Computed values

Within DFT (PBE), a (11-20)-oriented surface of hexagonal yttrium monotelluride (P6_3/mmc) (4.2 Å film) is found to have an electronic DOS in a window of about ±0.2 eV centered on the Fermi energy of 0.792 states/eV per atom.
monoclinic Hf5NbN6 (C2/m) was studied in DFT-LDA, where its electronic DOS in a window of about ±0.4 eV centered on the Fermi energy equals 0.315 states/eV per atom.
Within r2SCAN meta-GGA, a (110)-oriented surface of Heusler MnRh2Sn (Fm-3m) (4.4 Å film) (remark: doubtful: it includes the strain energy of another functional's geometry) is found to have a surface formation energy of 1.6 J/m2.
The (110) surface of vacancy-ordered double perovskite Cs2SnCl6 (Fm-3m) (3.7 Å film) was studied in DFT (PBEsol), where its surface formation energy equals 0.1 J/m2.
orthorhombic HgZn4Se4Te (Imm2) was studied in AM05 (remark: doubtful: it includes the strain energy of another functional's geometry), where its ΔHf equals -0.4 eV per atom.
Within MACE-MPA-0 (machine-learned potential), a neutral B interstitial (B_i) in trigonal ordered W0.5Mo0.5N (P3m1) (32-atom cell, from the pure elements) (remark: doubtful) is found to have a formation energy E_f of 3.8 eV.
A substitutional Sb impurity at the Ge site (Sb_Ge) in rhombohedral Co3GeSnS2 (R-3m) (1 in 4) was studied in DFT (PBEsol), where its lattice parameter along the a axis equals 5.165 Å, its cell length c equals 12.94 Å, its average distance from the dopant site to its 8 nearest neighbors equals 2.670 Å and its volumetric strain based on volume per atom equals 1.722 %.
Si substituting for Ga in In3GaSe3S (P3m1) (1 in 4) was studied in PBE+D3(BJ) (remark: doubtful), where its total spin magnetic moment of the cell equals 0.329 μ_B and its highest spin moment of any atom equals 0.029 μ_B.
S substituting for Cl in CsKHCl (P4mm) (1 in 8) was studied in DFT (PBEsol) (remark: doubtful: the moment doesn't fit the electron count, so bands are partly filled on this k-mesh), where its total spin magnetic moment of the cell equals 0.540 μ_B and its highest spin moment of any atom equals 0.115 μ_B.
A (001)-oriented surface of elemental silver (8.1 Å film) was studied in EAM (force field), where its surface formation energy equals 1.0 J/m2. When Ag (Fm-3m) is measured, the mean surface energy is 1.14 J/m² (crystal-vapour).
Within PBE+D3(BJ), β-magnesium dichloride (P-3m1) is found to have an average volume per atom of 22 Å³ per atom. When it is measured, the volume is 22.68 Å³/atom (diffraction).
Within DFT (PBE), a (110)-oriented surface of cubic LiRuGa2 (Fm-3m) (6.4 Å film) is found to have an electron work function of 4.3 eV.